Simulation summary

compound, symmetry, method, E_form [eV atom⁻¹], lab value
Li2PtSn, P42/mmc, r²SCAN, -0.7, -
AgSbCl6, R-3, r²SCAN+rVV10, -0.9, -
tetragonal LiYO2, I41/amd, r²SCAN, -3.1, -
Ti2O3(CNO)2, Cm, r²SCAN+rVV10, -1.3, -
LiMg4Sb3, R-3m, r²SCAN, -0.5, -
TlPaO4, R-3m, GGA-PBEsol, -2.4, -
V6IrSi, Pm-3, r²SCAN, -0.5, -
Zn2Te3O8, C2/c, HSE, -1.2, "formation enthalpy = -1722 kJ/mol (powder, 298.15 K, acid-solution calorimetry in 5 N HCl)"